DFT results

Formula, Symmetry, Case, Theory, Remark, Result, measured
rock-salt NaF, Fm-3m, -, DFT-HSE06, -, static dielectric constant κ 5.2, static permittivity = 5.1 (table mostly at 300 K)
half-Heusler HfPdSn, "F-43m, No. 216", -, B3LYP, -, E_f -0.80 eV per atom, -
K3Ta2AsS11, "Cc, No. 9", -, revPBE+D3, -, E_f -0.89 eV per atom, -
NdAlGe, "I41md, No. 109", -, vdW-DF-cx, -, length of lattice vector a 4.219 angstrom; lattice parameter c 14.680 angstrom, "a = 4.224, c = 14.624 Å (tetragonal LaPtSi type, 4.8 K, single crystal neutron diffraction)"
1T-vanadium diselenide, -, -, DFT (LDA), -, spin contribution to the V magnetic moment 0.00 μ_B, -
C15 LuFe2, "Fd-3m, No. 227", -, DFT (LDA), -, magnetic moment 0.82 μB per atom, saturation moment per atom = 0.99 μB (C15)
Ba6Al4(B6O13)(B6O14)(BO3)2, "P-1, No. 2", -, vdW-DF2, -, volume per atom 13.2 Å³ per atom, "volume = 12.44 Å³/atom (290 K, diffraction)"
Hf2SnC MAX phase, P63/mmc, -, BEEF-vdW, -, isotropic modulus of rigidity 86.9 GPa; E (polycrystalline average) 216 GPa; ν_iso 0.242; C11 242 GPa; C12 62.4 GPa; C13 101 GPa, Young's modulus = 237 GPa (211 MAX phase)
orthorhombic osmium diboride, "Pmmn, No. 59", -, DFT-HSE06, -, isotropic modulus of rigidity 187 GPa; E (polycrystalline average) 473 GPa; ν_iso 0.267; C11 609 GPa; C12 185 GPa; C13 131 GPa, Young's modulus = 410 GPa
KBiSe2, "R-3m, No. 166", geometry from r2SCAN plus rVV10 nonlocal correlation, QSGW with the vertex, -, calculated band gap 1.97 eV, "band gap = 1.09 eV (powder, diffuse reflectance)"
indium niobate, "P2/c, No. 13", -, optB86b-vdW, -, volume per atom 12.2 Å³ per atom, volume = 11.96 Å³/atom (diffraction)
double perovskite Ba2MgWO6, Fm-3m, -, revPBE, -, ω_max(Γ) with LO-TO splitting 765 cm⁻¹, -
Ti2GaN MAX phase, -, -, MS2, -, C33 303 GPa; C44 132 GPa; C66 124 GPa, -
C14 zirconium dialuminide, -, -, DFT-HSE06, -, length of lattice vector a 5.278 angstrom; lattice parameter c 8.724 angstrom, "a = 5.282, c = 8.748 Å (Zn2Mg type)"
MoSi2-type Hf2Cu, I4/mmm, -, rev-vdW-DF2, -, E_f -0.17 eV per atom, -
CaF2, Fm-3m, -, r2SCAN0, -, static dielectric constant κ 6.7, "static permittivity = 6.81 (fluorite, at 1 MHz)"
Y-211 (Y211), -, -, r2SCANh, -, length of lattice vector a 12.137 angstrom; b 5.649 angstrom; lattice parameter c 7.140 angstrom, "a = 12.175, b = 5.659, c = 7.129 Å (293 K, diffraction, on the paper's own axes)"
calcium hydroxide, "P-3m1, No. 164", -, DFT-r2SCAN, -, length of lattice vector a 3.582 angstrom; lattice parameter c 4.829 angstrom, "a = 3.586, c = 4.88 Å (Cd(OH)2 type, 133 K, neutron diffraction)"
EuAuSb, "P63/mmc, No. 194", -, RPBE, -, magnetic moment 2.33 μB per atom, "saturation moment per atom = 2.28 μB (single crystal, in a saturating field, along c, Isothermal magnetization at 2 K)"
magnesiochromite (magnesium chromite), -, -, vdW-DF2, -, calculated lowest direct bandgap 1.91 eV, MgCr2O4 (Fd-3m): band gap = 2.98 eV (nanostructure)
anatase TiO2, I41/amd, -, DFT-HSE06, -, calculated lowest direct bandgap 4.03 eV, smallest direct gap = 3.5 eV (anatase)
1T-zirconium disulfide, -, geometry from r2SCAN plus rVV10 nonlocal correlation, "G0W0 and the Bethe-Salpeter equation, for the lowest exciton, which may be dark or indirect", "estimated for the indirect exciton, with the direct one at 2.44 eV", calculated optical band gap energy 1.77 eV, band gap = 1.82 eV
spinel mercury chromium selenide, -, -, revTPSS, -, magnetic moment 0.86 μB per atom, saturation moment per atom = 0.806 μB (spinel)
H-form phosphorus pentoxide, -, -, PBE+D3, -, E_f -1.93 eV per atom, "formation enthalpy = -2984 kJ/mol (hexagonal, 298.15 K, relative to white P)"